Simulation summary

1. 3R-TaS2, 2D sheet, layer count 5: PBE density of states N(E) averaged over approximately E_F ± 0.2 eV 0.725 states/eV per atom
2. CoNiCu (space group I4mm, #107): PBE B_0 175 GPa
3. rock-salt PbSe (space group Fm-3m, #225), (001) surface, film thickness 9.3 Å: PBEsol (remark: doubtful: it includes the strain energy of another functional's geometry) surface energy γ 0.29 J m-2
4. SnSSe (space group P3m1, #156), neutral V_Se (site 1 of 3), 36-atom cell, μ_i = μ_i(pure element): PET-OMAD-S+D3(BJ) (machine-learned potential) defect formation energy 1.41 eV
5. SnGeBi4Se4Te4, neutral Sn-on-Bi antisite (site 2 of 4) in a sheet, 28-atom cell, from the pure elements: PBE+D3(BJ) (remark: doubtful: it includes the strain energy of another functional's geometry) defect formation energy -0.13 eV
6. Ca2CuO2Cl2 (space group I4/mmm, #139), (100) surface, film thickness 7.6 Å: AM05 calculated E_gap 0.00 eV; vs observed: bulk Ca2CuO2Cl2 (I4/mmm): band gap = 2.0 eV (single crystal, 77 K, scanning tunnelling spectroscopy)
7. Ge3Sn (space group P-4m2), Al substituting for Ge (next to 4 Ge), 16.7% Al: LDA (VWN) density of states N(E) averaged over approximately E_F ± 0.4 eV 0.345 states/eV per atom
8. Pb4TeS3 (space group Pm-3m, #221): SevenNet-l3i5 (machine-learned potential) highest Γ-point phonon frequency of the simulation cell 105.7 cm^-1
9. corundum-type In2O3 (space group R-3c), Hg substituting for In, 1 in 12: PBE substitutional energy 4.57 eV
10. rock-salt HfN, neutral V_N, periodic cell with 32 atoms: PBE density of states N(E) averaged over approximately E_F ± 0.4 eV 0.330 states/eV per atom
11. BaSnPCl (space group R3m, #160), 2D sheet, layer number N = 1: LAK (remark: doubtful) ionization potential (IP) 5.06 eV
12. β-GaS (space group P63/mmc): HSE06@PBE calculated E_gap 2.25 eV; vs observed: band gap = 2.62 eV (beta, hexagonal layered, single crystal, 10 K, optical transmission)
13. CdPd5Au3In3Sn3 (space group P3, #143), middle impurity pair: r²SCAN density of states N(E) averaged over approximately E_F ± 0.4 eV 0.318 states/eV per atom
14. PbCdHgSeTe2 (space group Cm): LDA (remark: doubtful: it includes the strain energy of another functional's geometry) mixing energy relative to PbCd2SeTe2 and PbHg2SeTe2 in the Cm structure 4.080 meV/atom
15. TiWN (space group P3m1, #156), (11-20) surface, film thickness 6.0 Å: PBE vacuum work function 3.56 eV
16. ScInN2 (space group P4/mmm, #123), (110) surface, film thickness 4.6 Å: LDA (remark: doubtful: it includes the strain energy of another functional's geometry) surface energy γ 1.24 J m-2